Simulation summary

## AuTlI4 [P21/c], +1% biaxial strain in the (001) plane
rev-vdW-DF2 results
volume per atom: 39.8 Å³ per atom

## ZrMo2Nb2N5 [Imm2]
PET-OMat-S (machine-learned potential) results
remark: without LO-TO splitting
highest optical phonon frequency at Γ: 613 cm^-1

## MgPb2Se2Te [Imm2], +0.75% biaxial strain in the (010) plane
MACE-MPA-0 (machine-learned potential) results
volume per atom: 29.4 Å³ per atom

## ordered Ni2Ge0.5Si0.5 [P-6m2], at 7.5 GPa
DFT (PBEsol) results
average DOS within approximately ±0.2 eV of the Fermi level: 0.555 states/eV per atom

## fluorite thorium dioxide, +5.4% shear strain between [001] and [110]
DFT (PBEsol) results
remark: without LO-TO splitting
highest optical phonon frequency at Γ: 457 cm^-1
measured: unstrained ThO2 (Fm-3m): highest zone-centre phonon 465.7 cm⁻¹ (Raman)

## boron nitride [P-6m2], at 1 GPa
rev-vdW-DF2 results
remark: without LO-TO splitting
highest optical phonon frequency at Γ: 1350 cm^-1
measured: BN (hexagonal, AA' stacking, P63/mmc) at ambient pressure: highest zone-centre phonon 1367 cm⁻¹ (infrared spectroscopy)

## rutile titanium dioxide [P42/mnm], +1.5% biaxial strain in the (110) plane
DFT-LDA results
lattice constant a: 4.576 Å
c lattice constant: 2.967 Å
ρ: 4.270 g/cm³
mean nearest-neighbour (NN) spacing: 1.948 Å
minimum first-shell distance around O: 1.939 Å
first-shell O bond distance (max.): 1.992 Å
measured: unstrained TiO2 (rutile, P42/mnm): a = 4.58, c = 2.95 Å, density 4260 kg/m³ (298 K)

## In6NBr3 [Fm-3m]
revTPSS results
remark: doubtful: it includes the strain energy of another functional's geometry
formation energy per atom: 0.18 eV per atom